Computed values

Q: What does PBEsol give for Ag2Mg3Zn (P63/mmc)?
A: The ΘD (elastic) is 269.7 K.

Q: What does PBEsol give for a neutral vacancy on the O sublattice (5-fold site) in orthorhombic barium plumbate (30-atom supercell, elemental reference states)?
A: The ΔEf is 1.8 eV.

Task: estimate the PBEsol result for a neutral vacancy on the O sublattice (next to 1 Sc and 1 Ta) in Ba₂O₆ScTa (P4/mmm) (supercell size: 30 atoms) (remark: doubtful: the moment doesn't fit the electron count, so bands are partly filled on this k-mesh).
Answer: cell spin magnetic moment 0.543 μ_B and largest local magnetic moment (spin contribution) 0.030 μ_B

Q: What does PET-OMat-S (machine-learned potential) give for zinc blende germanium carbide?
A: The modulus of rigidity (Hill average) is 142.1 GPa, the Hill Young's modulus EH is 330.2 GPa, the mixing enthalpy (reference states: Ge and C, both in space group Fd3̄m) is 366.2 meV atom⁻¹, the ν_VRH is 0.162, the isotropic aggregate VP is 7.817 km/s and the polycrystalline transverse sound velocity is 4.964 km/s.

Q: What does PBE give for a neutral vacancy on the As sublattice (site 1 of 4) in Al₅As₆Ga (Pmm2) (24-atom supercell, elemental reference states)?
A: The ΔEf is 3.9 eV.

Q: What does SevenNet-l3i5 (machine-learned potential) give for Ba₂Bi₂O₂Se₃ (C2/m)?
A: The bulk modulus B is 29 GPa.

Q: What does LDA give for a (100) film of ThNi (about 14 Å thick, with Hf for the outermost Th)?
A: The vacuum work function is 3.5 eV.

Q: What does PBEsol give for the (010) surface of TaNb3Ru4 (Cmmm) (17.8 Å film)?
A: The mean nearest-neighbour distance is 2.629 Å, the film thickness (nucleus to nucleus) is 16.95 Å and the shortest nearest-neighbor distance is 2.556 Å.

Q: What does PBEsol give for Y2CoGa8 (P4/mmm)?
A: The D(E) averaged from about 0.4 eV below to about 0.4 eV above EF is 0.330 states/eV per atom.

Task: estimate the MACE-MPA-0 (machine-learned potential) result for Au₉Cd₃Pb₂Sn (R3).
Answer: atomic volume 23 A^3/atom

Q: What does HSE06@PBE give for an isolated sheet of Bi₂SeTe₂ (R3m) (layer number N = 1) (remark: doubtful)?
A: The ionization potential is 5.6 eV.

Q: What does rev-vdW-DF2 give for Ge₂Sc₂Te₅ (P3̄m1)?
A: The theoretical widest gap in the density of states around EF is 0.646 eV and the theoretical electronic gap between occupied and empty levels is 0.646 eV.

Task: estimate the LDA result for Cd substituting for In in InTe (P63/mmc) (under -1.2% of biaxial strain in the (0001) plane, 1 in 16).
Answer: theoretical electronic gap between occupied and empty levels 0.000 eV

Q: What does MACE-MPA-0+D3(BJ) (machine-learned potential) give for ordered HfSnSe₃.₅S₀.₅ (Cm)?
A: The atomic volume is 25 A^3/atom.

Task: estimate the PBEsol result for ordered ZnS₀.₅Se₀.₅(101̄0) (P6₃mc) (10.1 Å thick film).
Answer: theoretical electronic band gap 1.6 eV

Q: What does SevenNet-l3i5 (machine-learned potential) give for a neutral S self-interstitial in MgS₃Zn₂ (P3m1) (24-atom supercell, elemental reference states)?
A: The ΔEf is 1.9 eV.

Q: What does PBE0@PBE give for an isolated sheet of SSeW (P3̄m1) (4 layers thick)?
A: The theoretical electronic band gap is 2.1 eV.
Experimentally, SSeW (P3m1) has an optical gap of 1.89 eV (film, 1 layer, 4 K, reflectance contrast and photoluminescence).

Task: estimate the EAM (force field) result for AuAg3 (C2/m).
Answer: atomic volume 17 A^3/atom

Q: What does PBE give for the (0001) surface of SnO2 (P3221) (8.3 Å film)?
A: The ionization potential is 7.3 eV.
In the lab, SnO2 (P42/mnm) shows an ionisation energy of 8.6 eV.

Q: What does HSE06 give for an Au-on-Mg substitution (next to 1 S and 3 Se) in Cd₄Mg₂S₅Se (P3m1) (1 out of 6) (remark: doubtful)?
A: The cell spin magnetic moment is 0.000 μ_B and the largest local magnetic moment (spin contribution) is 0.000 μ_B.

Task: estimate the PBE result for a neutral vacancy on the Al sublattice in ordered Al₀.₂₅In₀.₇₅P (P4̄3m) (supercell size: 32 atoms) (remark: doubtful: the moment doesn't fit the electron count, so bands are partly filled on this k-mesh).
Answer: cell spin magnetic moment 1.889 μ_B and largest local magnetic moment (spin contribution) 0.123 μ_B

Q: What does rev-vdW-DF2 give for a neutral Sn vacancy in SnGeSe2 (Pmc21) (32-atom cell, from the pure elements)?
A: The ΔEf is 2.0 eV.

Q: What does PBE give for a (110)-oriented slab of LaC₂ (lanthanum dicarbide) (around 14 Å in thickness)?
A: The D(E) averaged from about 0.2 eV below to about 0.2 eV above EF is 0.329 states/eV per atom.

Q: What does HSE06 give for an isolated sheet of HfS₂Se₂Sn (P2/m) (layer number N = 1)?
A: The ionization potential is 6.3 eV.

Task: estimate the LDA result for an I-on-Se substitution (site 1 of 4) in MoS₂Se₂Ti (P3m1) (1 out of 12) (remark: doubtful).
Answer: D(E) averaged from about 0.4 eV below to about 0.4 eV above EF 0.338 states/eV per atom

Task: estimate the r²SCAN result for Al (Fm-3m).
Answer: ν_VRH 0.314, isotropic aggregate VP 7.162 km/s, polycrystalline transverse sound velocity 3.733 km/s and ΘD (elastic) 494.0 K
Measurements on it find a Poisson's ratio of 0.33 (cast), a longitudinal speed of sound of 6.4 km/s (plate (bulk) velocity), a transverse speed of sound of 3.04 km/s (polycrystal, 295 K) and a Debye temperature of 398 K (fcc).

Task: estimate the PBE result for the (010) surface plane of TiSe (titanium monoselenide) (Pnma) (3.4 Å thick film).
Answer: D(E) averaged from about 0.4 eV below to about 0.4 eV above EF 1.201 states/eV per atom

Q: What does PBE give for GaO₃Sc(100) (C2/m) (12.7 Å thick film)?
A: The ionization potential is 6.5 eV.

Task: estimate the PBE result for GeHfO₈SiSn (P2).
Answer: ρ 6.919 g cm⁻³, mean nearest-neighbour distance 1.889 Å, unit-cell parameter a 4.537 Å, lattice constant b 5.526 Å, lattice parameter c 5.035 Å and angle between the a and c axes of the conventional cell 90.80 °

Q: What does PET-OMAD-S (machine-learned potential) give for neutral antisite Ga on the Sc sublattice in ordered Sc₀.₂₅Ga₀.₂₅Al₀.₅N (Cm) (32-atom supercell, elemental reference states)?
A: The ΔEf is 1.9 eV.

Task: estimate the r²SCAN result for an O-on-N substitution in MoNTi (C2/c) (1 out of 10).
Answer: D(E) averaged from about 0.4 eV below to about 0.4 eV above EF 0.529 states/eV per atom

Task: estimate the PBEsol result for a neutral vacancy on the Al sublattice (site 2 of 2) in Al₂As₅B₂Ga (Imm2) (50-atom supercell, elemental reference states).
Answer: ΔEf 1.9 eV